PtTe (101̄1) (#166), 13.5-Å-thick slab
functional: PBE
density of states within about 0.2 eV of the Fermi level: 0.549 states/eV per atom

Ge7Si (Cmm2), neutral O interstitial, 32-atom cell
functional: PBEsol
largest shift of a host atom: 0.523 Å

Sn3Si7C2 (Cm)
functional: r2SCAN
theoretical band gap: 0.00 eV

GaAlNAs (112̄0) (#156), 7.1-Å-thick slab
functional: PBEsol
theoretical band gap: 0.51 eV

Sb3GaSe4Te2, sheet
functional: PBEsol
lattice constant a: 4.004 Å
lattice constant b: 7.018 Å
mean distance to the nearest neighbour: 2.753 Å
height between the outermost atoms: 6.747 Å
mean distance from Se to its 3 nearest neighbours: 2.796 Å

ScIn₂AlGa₂N₆ (#8)
functional: B3LYP
theoretical widest gap near the Fermi level: 2.844 eV
theoretical gap between filled and empty levels: 2.844 eV

ordered Ga₀.₅Al₀.₅N (112̄0) (#156), 4.7-Å-thick slab
functional: PBEsol
ionization potential: 5.52 eV

LaBi₂ (1 1 0) (#64), 6.9-Å-thick slab
functional: vdW-DF-cx
remark: doubtful: it includes the strain energy of another functional's geometry
surface energy: 0.83 J/m2

ScVNi₃N₅ (#38)
functional: MACE-MPA-0 (machine-learned potential)
formation energy: 0.00 eV/atom

ordered HfS₀.₅SeTe₀.₅ (#156)
functional: r2SCAN
remark: doubtful: it includes the strain energy of another functional's geometry
formation energy: -1.46 eV/atom

HgSbS3 (P-1), sheet, 1 layer
functional: LDA
electron affinity: 4.94 eV

HfPtS2Se2 (Pm), neutral S-on-Pt antisite, 24-atom cell, from the pure elements
functional: PET-OMAD-S (machine-learned potential)
remark: doubtful: it includes the strain energy of another functional's geometry
formation energy: 2.02 eV

YNbO₄ (#4)
functional: MACE-MPA-0 (machine-learned potential)
bulk modulus: 129 GPa

ordered Ga₁.₅Al₀.₅O₃ (#8), neutral gallium-site vacancy (V_{Ga}) (site 1 of 3), 30-site supercell
functional: PBEsol
mean outward shift of the defect site's first shell of neighbours: 0.168 Å
largest shift of a host atom: 0.339 Å

PtCo3Al4 (P4/mmm)
functional: SevenNet-l3i5 (machine-learned potential)
formation energy: -0.73 eV/atom

BaAgAs (112̄0) (#194), 11.4-Å-thick slab
functional: PBEsol
electron affinity: 3.48 eV

SnSi₂ (#74)
functional: PBEsol
remark: doubtful
density of states within about 0.2 eV of the Fermi level: 0.117 states/eV per atom

Sc3AlN4 (Pm-3m), neutral N vacancy (next to 2 Al and 4 Sc), 32-atom cell, from the pure elements
functional: MACE-MPA-0 (machine-learned potential)
formation energy: 2.40 eV

open-framework Si (Si24), (0 0 1) surface plane, hydrogen-terminated film, 19.1 Å thick
functional: AM05
ionization potential: 4.27 eV

ordered PbSe₀.₅Te₀.₅ (112̄0) (#166), 6.7-Å-thick slab
functional: revTPSS
work function: 4.38 eV

A15 V3Sn (Pm-3n)
functional: r²SCAN+rVV10
remark: doubtful
density of states within about 0.4 eV of the Fermi level: 1.083 states/eV per atom

β-LiPb (Pm-3m)
functional: PBEsol
lattice constant a: 3.504 Å
density: 8.262 g/cm³
mean distance to the nearest neighbour: 3.035 Å
shortest distance between two atoms: 3.035 Å
experiment: a = 3.529 Å (β, CsCl type, high-temperature phase)

ordered Sn₀.₅Ge₀.₅Bi₂Te₄ (#2), two-dimensional structure, 1 ML
functional: LDA
ionization potential: 5.23 eV

PbCO3, (010) film, about 8 Å thick, with Se for the outermost O
functional: HSE06@PBE
theoretical band gap: 2.70 eV

CdZn3O4 (P3m1), (11-20) surface, 8.2 Å film
functional: HSE06@PBE
theoretical smallest direct gap: 2.491 eV
experiment: CdZn3O4 (alloy, P63mc): band gap 2.46 eV (film, near-band-edge luminescence)

half-Heusler ScAuSn (F-43m)
functional: PBE
lattice constant a: 6.512 Å
experiment: a = 6.422 Å (MgAgAs type, X-ray powder diffraction)

CdI2-type FeCl₂, two-dimensional structure, 1 ML
functional: rev-vdW-DF2
magnetic moment: 1.33 μB/atom

ordered Ta₀.₂₅Nb₀.₇₅ (1 1 0) (#225), 11.7-Å-thick slab
functional: WC
density of states within about 0.2 eV of the Fermi level: 1.438 states/eV per atom

GaAl₃As₃Bi (112̄0) (#160), 6.2-Å-thick slab
functional: HSE06
ionization potential: 5.25 eV

HfSnO₄ (#18)
functional: r2SCAN
remark: doubtful
hole mass (harmonic mean over directions): 2.379 m_e

HfGeSi₄N₈ (#160)
functional: PET-OMAD-S (machine-learned potential)
shear modulus (Hill average): 178.0 GPa
Young's modulus (Hill average): 433.6 GPa
elastic constant C11: 527.6 GPa
elastic constant C12: 137.3 GPa
elastic constant C13: 116.6 GPa
elastic constant C33: 509.4 GPa

SbNbS₄, two-dimensional structure
functional: HSE06
work function: 5.69 eV